Computed values

CsSnI2Br (P4/mmm) (under biaxial strain of +1.6% in the (001) plane) was studied in DFT (PBE), where its volume equals 48.2 Å^3/atom. Within DFT (PBE), GaAlAsSb (R3m) (under biaxial strain of +1% in the (0001) plane) is found to have a length of lattice vector a of 4.289 Å, a unit-cell edge length c of 20.67 Å, a D_calc of 4.439 g/cc, a mean nearest-neighbour distance of 2.553 Å, a shortest Ga–neighbor distance in the first coordination shell of 2.591 Å and a first-shell Ga bond distance (max.) of 2.689 Å. Within DFT (PBEsol), AlSb (R-3m) (remark: without LO-TO splitting) is found to have a top zone-centre optical mode of 189 cm^-1. Measurements on AlSb (F-43m) find a highest zone-centre phonon of 319 cm⁻¹ (infrared reststrahlen reflectivity). MgCdZn2O4 (Cm) was studied in DFT (PBE), where its theoretical smallest direct gap equals 0.842 eV.